## In2SeS (space group P-6m2), -0.75% biaxial strain in the (0001) plane
PET-OMat-S+D3(BJ) (machine-learned potential) results
cell volume per atom: 27.6 Å^3/atom

## VTaO5 (space group P21/m), uniaxial strain ∥ [100]: -0.5%
DFT-PBEsol results
cell volume per atom: 12.8 Å^3/atom
experiment: unstrained VTaO5 (Pnma): volume 16.19 Å³/atom (diffraction)

## SnSi3O8 (space group Cmmm)
PET-MAD-S 1.6 (machine-learned potential) results
cell volume per atom: 8.8 Å^3/atom

## GeTe (space group P63/mmc)
WC results
cell volume per atom: 27.1 Å^3/atom
experiment: GeTe (Fm-3m): volume 26.81 Å³/atom (diffraction)

## NbZr3C4 (space group R-3m), ε_biax = -2% in the (0001) plane
DFT-PBEsol results
cell volume per atom: 11.9 Å^3/atom

## cubic TiPbO3, relaxed from Pm-3m
DFT-PBE results
cell volume per atom: 12.5 Å^3/atom
experiment: TiPbO3 (P4mm): volume 12.66 Å³/atom (90 K, diffraction)

## stannite HgCu2SiTe4 (space group I-42m)
DFT-PBE results
cell volume per atom: 28.8 Å^3/atom

## SnBr2 (space group Pnma), ε_biax = -2.4% in the (001) plane
vdW-DF-C09 results
cell volume per atom: 28.9 Å^3/atom